| formula | space group | system | theory | calculated band gap [eV] | measured |
|---|---|---|---|---|---|
| Sn2SbBr | P-6m2 | - | PBEsol | 0.00 | - |
| PbTe (lead telluride) | - | thin (010)-oriented layer, thickness of about 8 Å, with substitution of the outermost Te by Se | rSCAN | 1.00 | - |
| bulk Janus 3R-MoSSe | - | freestanding sheet, 1 monolayer | HSE06@PBE | 2.27 | MoSSe (Janus 1H monolayer, P3m1): optical gap = 1.75 eV (monolayer, 77 K, photoluminescence) |
| BiCuSeO | P4/nmm | (100) surface, 7.8 Å film | TPSS | 0.55 | bulk BiCuSeO (tetragonal ZrCuSiAs type, P4/nmm): band gap = 0.8 eV (powder, 300 K, UV-Vis diffuse reflectance) |